compound  space group  method  remark  result  experiment
amorphous Ba₀.₆Nd₀.₄O₁.₂ on 4H-SiC  -  r2SCAN with hybrid band edges  a learned potential made the glass; this method failed a lab check: barrier for electrons; 4f levels left out  conduction-edge offset (Ba₀.₆Nd₀.₄O₁.₂ relative to 4H-SiC) -0.0710 eV  -
P63mc MoN(10-10) on I4/mmm Pt2Si(100)  -  r2SCAN+rVV10  -  ideal work of separation 2.63 J/m^2; minimum atom–atom distance between film and substrate 2.05 angstrom; work function of MoN minus that of Pt₂Si -1.16 eV  -
TlInCl₂ (thallium indium chloride)  P4/mmm  r2SCAN+rVV10  -  cell volume per atom 27.1 Å³/atom  -
TiO₂ (110) (P4₂/mnm)/tetragonal GeO₂ (100) interface, fit 3  -  r2SCAN+rVV10 with HSE06 band edges  -  hole barrier from TiO₂ into GeO₂ 0.654 eV; electron barrier from GeO₂ into TiO₂ 0.279 eV  -
Er₂Ir₆B (erbium iridium boride)  Fm3̄m  PBEsol  -  cell volume per atom 14.8 Å³/atom  -
Cu with Sn in solid solution  -  r2SCAN  -  sensitivity of stacking-fault energy to solute concentration -6.47 mJ/m² per at.%; stacking fault energy (SFE) of the pure host 51.1 mJ/m²; lattice volume expansion per solute atom 10.6 Å^3  -
Pt (001)/Sr-terminated orthorhombic perovskite-type SrZrO₃ (101) interface  -  r2SCAN+rVV10 with HSE06 band edges  -  Schottky barrier to the conduction band 2.33 eV  -
Nb₆Ga₃N₂ (niobium gallium nitride)  P6₃/mcm  r2SCAN  -  formation energy per atom -0.69 eV atom⁻¹  -
alpha-cristobalite SiO2  P41212  r2SCAN  -  cell volume per atom 14.4 Å³/atom  volume 14.36 Å³/atom (301 K, diffraction)
tetragonal HfH₂ (101) contact on cubic InSb (100)  -  r2SCAN+rVV10 with HSE06 band edges  this method failed a lab check: a barrier's change between two metals on one substrate  Schottky barrier to the valence band 0.162 eV  -
cubic Sc₂O₃ (110)/zinc-blende BeTe (110) interface  -  r2SCAN+rVV10 with HSE06 band edges  -  hole barrier from Sc₂O₃ into BeTe -2.44 eV; electron barrier from BeTe into Sc₂O₃ 0.860 eV  -
PbHg4CdZn3Sn3O16  P2  r2SCAN  -  net magnetic moment μ 0.00 μ_B/atom  -
cubic VN (100) on top of cubic CaS (100)  -  r2SCAN+rVV10  -  minimum atom–atom distance between film and substrate 2.83 angstrom; interface dipole 0.827 eV  -
rock-salt ThP (100) on top of tetragonal BaWO₄ (001)  -  r2SCAN+rVV10  -  minimum atom–atom distance between film and substrate 2.41 angstrom; interface dipole 0.0619 eV  -
trigonal MgI₂ (0001) on top of rhombohedral Tl₂O (0001)  -  r2SCAN+rVV10  -  ideal work of separation 0.226 J/m^2; minimum atom–atom distance between film and substrate 3.90 angstrom; interface dipole -0.160 eV  -
Cr (110)/ζ-Fe2N-type W₂C (101) interface  -  r2SCAN+rVV10  -  ideal work of separation 4.30 J/m^2; metal–substrate work of adhesion W_a (not exceeding 2σ_metal) 4.30 J/m^2; wetting angle θ 68.1 °; interface distance d_int 1.38 angstrom  -
trigonal AlPO₄ (0001) on top of tetragonal SnO₂ (101)  -  r2SCAN+rVV10  -  ideal work of separation 1.92 J/m^2; minimum atom–atom distance between film and substrate 1.77 angstrom; interface dipole 1.56 eV  -
F-43m ZnS(110) on Pm-3m KMgF3(100)  -  r2SCAN+rVV10 with HSE06 band edges  -  hole barrier from ZnS into KMgF₃ 3.45 eV; electron barrier from KMgF₃ into ZnS -2.94 eV  -
Fe (110)/In₂O₃ (0001) (corundum type) interface  -  r2SCAN+rVV10 with HSE06 band edges  -  Schottky barrier to the conduction band -0.670 eV  -
ScFe2SiC  Cmcm  r2SCAN  -  max. atomic moment 1.62 μ_B; spontaneous magnetization 0.00 T; unsigned degree of spin polarisation at E_F 0.00 %; min(E_non-FM) − E_FM -81.5 meV per magnetic atom  -
cubic KBr (110) on top of rhombohedral RbLaO₂ (101̄4)  -  r2SCAN+rVV10  -  ideal work of separation 0.323 J/m^2; minimum atom–atom distance between film and substrate 2.79 angstrom; interface dipole 0.643 eV  -
Hf9HgSn2  P42/mmc  r2SCAN  -  net magnetic moment μ 0.00 μ_B/atom  -
Ta-Ru-Be compound TaRu₂Be  Fm3̄m  r2SCAN  -  formation energy per atom -0.41 eV atom⁻¹  -
orthorhombic Cu₃Sn (100) contact on cubic K₂Se (111)  -  r2SCAN+rVV10 with HSE06 band edges  this method failed a lab check: a barrier's change between two metals on one substrate  Schottky barrier to the conduction band 1.41 eV; Schottky barrier to the valence band 1.55 eV  -